According to rigid-ion Morse (force field), SrCa2O3 (P-3m1) has an incompressibility of 103 GPa.
According to optB88-vdW, RbKAuAs (P21/m) (-1.5% biaxial strain in the (010) plane) has a volume of 30.9 Å^3/atom.
At the r2SCAN meta-GGA level, MgSe (R3m) shows an incompressibility of 50 GPa. As measured, MgSe (Fm-3m) has a bulk modulus of 62.8 GPa (powder, energy-dispersive X-ray diffraction under pressure).
According to mBEEF, LaInGe (C2/m) (remark: doubtful: it includes the strain energy of another functional's geometry) has a heat of formation of -0.65 eV/atom.